{"formula": "InAsSe3", "sg": "P3m1", "xc": "r²SCAN+rVV10", "volume [A^3/atom]": 24}
{"formula": "InSbTe3", "sg": "P21/m", "xc": "r²SCAN+rVV10", "volume [A^3/atom]": 32}
{"formula": "Al2PS", "sg": "P4/mmm", "xc": "r²SCAN", "volume [A^3/atom]": 16}
{"formula": "SrCu2Be", "sg": "R-3m", "xc": "r²SCAN", "volume [A^3/atom]": 19}
{"formula": "SrBr2·6H2O", "sg": "P321", "xc": "r²SCAN+rVV10", "volume [A^3/atom]": 11, "lab value": "volume 11.54 Å³/atom (291 K, diffraction)"}
{"formula": "P2S3", "sg": "P21/c", "xc": "r²SCAN+rVV10", "volume [A^3/atom]": 23}
{"formula": "ZnAl2SnP4", "sg": "I-4", "xc": "HSE06+D3", "volume [A^3/atom]": 21}
{"formula": "Tl3TaO4", "sg": "I-43m", "xc": "r²SCAN", "volume [A^3/atom]": 20}